First-principles data

According to PET-OMat-S (machine-learned potential), Ca4N2ClI (#166) has an atomic volume of 21 A^3/atom.
According to PBEsol, LaInAl (P63/mmc) has an atomic volume of 25 A^3/atom.
At the PBEsol level, GaAl5Sb6 (#21) shows an atomic volume of 29 A^3/atom.
At the r2SCAN+rVV10 level, MoPt2-type VPt2 (Immm) shows an atomic volume of 14 A^3/atom. Measurements on it find a volume of 14.39 Å³/atom (diffraction).
According to SCAN, ZrNbAl4 (#216) has an atomic volume of 17 A^3/atom.
At the r2SCAN level, SrHgIn2Ge (#107) ((110) plane strained biaxially by -2.4%) shows an atomic volume of 26 A^3/atom.
According to SCAN, KTlHfF6 (#149) has an atomic volume of 19 A^3/atom.
According to PET-MAD-S 1.6 (machine-learned potential), TiS2 (#136) (at a pressure of 2 GPa) has an atomic volume of 19 A^3/atom. As measured, TiS2 (C2/m) at ambient pressure has a volume of 39.12 Å³/atom (diffraction).
According to HSE06, HfWIn4 (#216) has an atomic volume of 21 A^3/atom.
At the PBEsol level, Mg6Zn2N (#123) shows an atomic volume of 17 A^3/atom.
According to r2SCAN, Rb2TeF4Br2 (#139) has an atomic volume of 28 A^3/atom.
At the PET-OMAD-S (machine-learned potential) level, TiNb3B4 (Pmm2) shows an atomic volume of 11 A^3/atom.
At the HSEsol level, CdRh2In (#225) shows an atomic volume of 16 A^3/atom.
At the MACE-MPA-0 (machine-learned potential) level, MnAu2 (#139) shows an atomic volume of 17 A^3/atom.
According to r2SCAN, FeAlGa (#43) has an atomic volume of 13 A^3/atom.
According to BEEF-vdW, Ru4NiPt3P4 (#215) has an atomic volume of 14 A^3/atom.
At the BEEF-vdW level, WN2 (P6422) shows an atomic volume of 21 A^3/atom. In experiments on WN2 (R-3m), the volume is 13.18 Å³/atom (diffraction).
According to MACE-MPA-0 (machine-learned potential), Al2AsSb (R3m) (+2% uniaxial strain along [0001]) has an atomic volume of 27 A^3/atom.
According to HISS, TaNbAsP (Pc) has an atomic volume of 16 A^3/atom.
At the optPBE-vdW level, K6Hg3O (#12) (at a pressure of 2 GPa) shows an atomic volume of 32 A^3/atom.
According to vdW-DF2, K2NaLiZn2Se4 (C222) has an atomic volume of 27 A^3/atom.
According to SevenNet-0 (machine-learned potential), Pb6SSe3Te2 (#25) has an atomic volume of 31 A^3/atom.
According to PBE0, InGa4Sb5 (#160) has an atomic volume of 30 A^3/atom.
At the r2SCAN level, chalcopyrite CuGaTe2 (#122) (uniaxial [110] strain of +1.5%) shows an atomic volume of 28 A^3/atom.